Simulation summary

r2SCAN run on A-type lanthana finished: atomic volume = 16.4 Å3/atom [measured: La2O3 (Ia-3): volume = 18.62 Å³/atom (diffraction)]
GW (G0W0@PBEsol) run on K2GeCl6 [I4/m], +3% shear strain between [100] and [001] finished: theoretical minimum direct band gap = 4.597 eV
PBEsol run on Cs₂ZnF₅ [P4/mmm], ε_biax = -2% in the (001) plane finished: theoretical VBM–CBM gap = 0.00 eV
r2SCAN run on magnesium oxide (MgO) [P6₃/m] finished: heat of formation = -2.76 eV/atom [measured: MgO (periclase, Fm-3m): formation enthalpy = -143.84 kcal/mol]